CdMnTe₂ in No. 65 (-2% (100) biaxial strain) was studied in GGA-PBE, where its atomic volume equals 25.9 Å³/atom.
Within GGA-PBE, Ag₂LiScBr₆ in No. 225 (external pressure of 6 GPa) is found to have an atomic volume of 24.3 Å³/atom.
Measurements on PbSnO3 (Fd-3m) find a volume of 15.39 Å³/atom (diffraction). cubic perovskite lead metastannate was studied in r²SCAN, where its atomic volume equals 13.5 Å³/atom.
Zn₄S₃Te in No. 8 (external pressure of 4 GPa) was studied in GGA-PBEsol, where its atomic volume equals 20.6 Å³/atom.
Experimentally, Bi (R-3m) has a volume of 35.38 Å³/atom (diffraction). simple cubic bismuth was studied in rSCAN, where its atomic volume equals 34.7 Å³/atom.
PtNiCu₆ in No. 123 (+1.5% (001) biaxial strain) was studied in PET-OMat-S (machine-learned potential), where its atomic volume equals 12.3 Å³/atom.
Within MACE-MPA-0+D3(BJ) (machine-learned potential), InB2P3 in R3 (+1% biaxial strain in the (11-20) plane) is found to have an atomic volume of 15.6 Å³/atom.
In experiments on Ba2NdNbO6 (C2/m), the volume is 15.69 Å³/atom (diffraction). Within PET-OMat-S (machine-learned potential), Ba2NdNbO6 in C2/m is found to have an atomic volume of 16.4 Å³/atom.
Within rigid-ion Morse (force field), BaSrZrTiO6 in Pmm2 (remark: doubtful) is found to have an atomic volume of 13.5 Å³/atom.
TiVO₄ in No. 31 was studied in SevenNet-0 (machine-learned potential), where its atomic volume equals 10.6 Å³/atom.
Within GGA-PBEsol, TiNbAlC in P-6m2 (+1% biaxial strain in the (0001) plane) is found to have an atomic volume of 14.1 Å³/atom.
TaNbC2 in P-6 (+0.75% uniaxial strain along [0001]) was studied in PET-OMat-S (machine-learned potential), where its atomic volume equals 12.4 Å³/atom.
KCdSb in P4/nmm was studied in WC, where its atomic volume equals 31.1 Å³/atom.
Within MACE-MPA-0 (machine-learned potential), Co2AlCu in P-6m2 is found to have an atomic volume of 11.7 Å³/atom.
Experimentally, unstrained Cu2HgGeS4 (I-42m) has a volume of 19.84 Å³/atom (diffraction). stannite-type Cu₂HgGeS₄ (-2% (001) biaxial strain) was studied in SevenNet-0 (machine-learned potential), where its atomic volume equals 20.2 Å³/atom.
Hf₃Zr₃CN₅ in No. 8 (+2% axial strain in the [100] direction) was studied in GGA-PBE, where its atomic volume equals 12.2 Å³/atom.
Within GGA-PBEsol, Pb₃ZrSn₂O₉ in No. 123 is found to have an atomic volume of 13.8 Å³/atom.
Experimentally, Tl (Im-3m) has a volume of 29.25 Å³/atom (diffraction). Within SCAN, body-centered cubic thallium is found to have an atomic volume of 29.4 Å³/atom.
Within GGA-PBEsol, NbMo₂ in No. 164 is found to have an atomic volume of 16.4 Å³/atom.
Within GGA-PBE, LaLuO₃ (lanthanum lutetium oxide) in No. 164 (external pressure of 1.5 GPa) is found to have an atomic volume of 14.4 Å³/atom.
Experiment gives Al2O3 (R-3c) a volume of 8.50 Å³/atom (diffraction). Within optB88-vdW, α-Al2O3 in R-3c is found to have an atomic volume of 8.7 Å³/atom.
Within GGA-PBE, CuNiRh₄S₈ in No. 216 is found to have an atomic volume of 16.8 Å³/atom.
As measured, LaB2O4Cl (P-1) has a volume of 13.53 Å³/atom (diffraction). LaB2O4Cl in P-1 was studied in GGA-PBEsol, where its atomic volume equals 13.3 Å³/atom.
Within LDA, AlBN₂ in No. 25 (external pressure of 4 GPa) is found to have an atomic volume of 10.1 Å³/atom.